{"compound": "Sn4C3Ge", "space_group": "R3m", "method": "DFT-r2SCAN", "DOS near E_F (about ±0.2 eV) [states/eV per atom]": 0.139}
{"compound": "hcp Co", "space_group": "P63/mmc", "expt.": "ordered moment = 1.72 μB (for Co, 0 K, neutron diffraction)", "method": "r2SCAN+rVV10", "DOS near E_F (about ±0.2 eV) [states/eV per atom]": 0.767, "⟨v_F⟩ [10⁵ m/s]": 4.051, "degree of spin polarisation around E_F [%]": -68.25, "largest single-site spin moment (m_max) [μB]": 1.781}
{"compound": "GeSiC₂", "space_group": "P3m1", "system": "ε_biax = -1% in the (0001) plane", "method": "GFN1-xTB (tight binding)", "average volume per atom [Å3/atom]": 11.6}
{"compound": "Mg₂Zn₃O₅", "space_group": "R3m", "method": "MACE-MPA-0 (machine-learned potential)", "C44 [GPa]": 38.01, "Voigt-Reuss-Hill Poisson ratio ν_VRH": 0.339, "isotropic aggregate V_P [km/s]": 6.492, "transverse elastic wave velocity in the polycrystal [km/s]": 3.201, "Debye temperature (elastic) [K]": 462.9}
{"compound": "CsInS₂", "space_group": "I-42d", "method": "DFT-PBEsol", "calculated minimum direct energy gap [eV]": 1.914}
{"compound": "alpha-Sn", "method": "DFT-PBE", "DOS near E_F (about ±0.2 eV) [states/eV per atom]": 0.047}
{"compound": "TaNbCo4", "space_group": "P-3m1", "system": "+2% biaxial strain in the (0001) plane", "method": "MACE-MPA-0 (machine-learned potential)", "elastic strain energy [meV per atom]": 9.698, "mean in-plane stress (negative in compression) [GPa]": 5.977}
{"compound": "HfVN₂", "space_group": "P4/mmm", "system": "collinear AFM, moments changing sign from one (110) plane to the next", "method": "DFT-PBEsol", "density ρ [g/cm³]": 10.51, "average nearest-neighbor distance ⟨d_NN⟩ [angstrom]": 2.163}
{"compound": "CsNC", "space_group": "Amm2", "method": "DFT (LDA)", "average volume per atom [Å3/atom]": 22.7}
{"compound": "GaAl₂PAs₂", "space_group": "P3m1", "system": "P = 6 GPa", "method": "DFT-PBEsol", "average volume per atom [Å3/atom]": 20.5}
{"compound": "MgTiO₃ perovskite", "space_group": "Pnma", "expt.": "MgTiO3 (R-3): formation enthalpy = -1571.8 kJ/mol (298 K)", "method": "DFT-PBEsol", "ΔE_f [eV atom⁻¹]": -2.95}
{"compound": "3R-NbS₂", "method": "PBE+D3(BJ)", "average volume per atom [Å3/atom]": 18.5}
{"compound": "Ca₂NF", "space_group": "P-3m1", "method": "DFT-PBEsol", "CBM effective mass [m_e]": 0.36}
{"compound": "YAl₂", "space_group": "Fd-3m", "method": "DFT-PBEsol", "remark": "without LO-TO splitting", "highest Γ-point phonon frequency [cm-1]": 394}
{"compound": "Ba₂TiTaO₆", "space_group": "P4/mmm", "method": "DFT-PBEsol", "bulk modulus K [GPa]": 182}
{"compound": "PbSiAs₂", "space_group": "R3m", "method": "DFT (LDA)", "average volume per atom [Å3/atom]": 27.7}
{"compound": "NiPt", "space_group": "R-3m", "expt.": "Ni0.5Pt0.5 (alloy, Fm-3m): saturation moment per atom = 0.22 μB (average moment per atom)", "method": "DFT-r2SCAN", "net spin moment [μB per atom]": 0.54}
{"compound": "Co2SiO4", "space_group": "Fd-3m", "system": "+1.5% biaxial strain in the (001) plane", "method": "DFT-PBE", "remark": "doubtful", "mean in-plane stress (negative in compression) [GPa]": 4.480}
{"compound": "CrPCl", "system": "sheet, +1% uniaxial strain in its plane, at right angles to a shortest lattice vector", "method": "DFT-PBEsol", "average nearest-neighbor distance ⟨d_NN⟩ [angstrom]": 2.335, "vertical height h between the lowest and highest atoms [angstrom]": 2.563, "d_min(P–first shell) [angstrom]": 2.245, "longest P bond length in the first coordination shell [angstrom]": 2.246, "lateral strain ε_lat (in-plane) [%]": -0.238}
{"compound": "SrSnO3", "space_group": "Imma", "system": "-4.5% biaxial strain in the (001) plane", "expt.": "unstrained SrSnO3 (Pnma): volume = 13.07 Å³/atom (diffraction)", "method": "DFT-PBEsol", "average volume per atom [Å3/atom]": 12.5}
{"compound": "Ge₅Si₃", "space_group": "R3m", "method": "GFN1-xTB (tight binding)", "CBM effective mass [m_e]": 0.29}
{"compound": "CoIr₂NiSi₄", "space_group": "Pm", "system": "ε_biax = -0.5% in the (001) plane", "method": "SevenNet-0 (machine-learned potential)", "elastic strain energy [meV per atom]": 0.464, "mean in-plane stress (negative in compression) [GPa]": -1.127}
{"compound": "Cs2DyCuCl6", "space_group": "Fm-3m", "method": "DFT-PBEsol", "lattice parameter along the a axis [angstrom]": 10.26, "density ρ [g/cm³]": 4.338, "average nearest-neighbor distance ⟨d_NN⟩ [angstrom]": 2.733}
{"compound": "SrGa₂HfO₆", "space_group": "Imm2", "method": "HSE06@PBE", "calculated minimum direct energy gap [eV]": 4.720}
{"compound": "NbSe₂", "system": "2D sheet, uniaxial ΔL/L_0 = +1.5% along the in-plane direction orthogonal to a shortest lattice vector", "method": "GFN1-xTB (tight binding)", "lowest q = 0 optical phonon frequency ν_opt (minus sign if imaginary) [cm-1]": 102.6}
{"compound": "BaAuBi", "space_group": "P6₃/mmc", "method": "MACE-MPA-0 (machine-learned potential)", "modulus of rigidity (Hill average) [GPa]": 19.35, "Young's modulus E in the Hill approximation [GPa]": 49.23, "C11 [GPa]": 71.55, "C12 [GPa]": 30.90, "C13 [GPa]": 21.61, "C33 [GPa]": 44.90}
{"compound": "TaMn₂B₆", "space_group": "P6/mmm", "method": "MACE-MPA-0 (machine-learned potential)", "C44 [GPa]": 171.3}
{"compound": "Sn3SiO8", "space_group": "C2/m", "method": "DFT-PBE", "density ρ [g/cm³]": 6.250, "average nearest-neighbor distance ⟨d_NN⟩ [angstrom]": 1.921, "lattice parameter along the a axis [angstrom]": 9.242, "unit-cell parameter b [angstrom]": 6.224, "lattice parameter c [angstrom]": 4.731, "conventional unit cell angle β [°]": 90.07}
{"compound": "CuPt-ordered InGaSb2", "space_group": "R3m", "method": "MACE-MPA-0 (machine-learned potential)", "transverse elastic wave velocity in the polycrystal [km/s]": 1.972, "Debye temperature (elastic) [K]": 204.4}
{"compound": "Bi₅SbTe₉", "system": "2D sheet, under an in-plane biaxial strain of -0.5%", "method": "HSEsol", "ionisation energy [eV]": 5.59}
{"compound": "PbSiCl₆", "space_group": "P312", "method": "PBEsol+D3", "ΔE_f [eV atom⁻¹]": -1.27}
{"compound": "B6N5P", "space_group": "Cm", "system": "+2.4% biaxial strain in the (001) plane", "method": "DFT-PBE", "harmonic average of the effective mass of holes over crystal directions [m_e]": 0.369, "elastic strain energy [meV per atom]": 16.93, "mean in-plane stress (negative in compression) [GPa]": 16.06}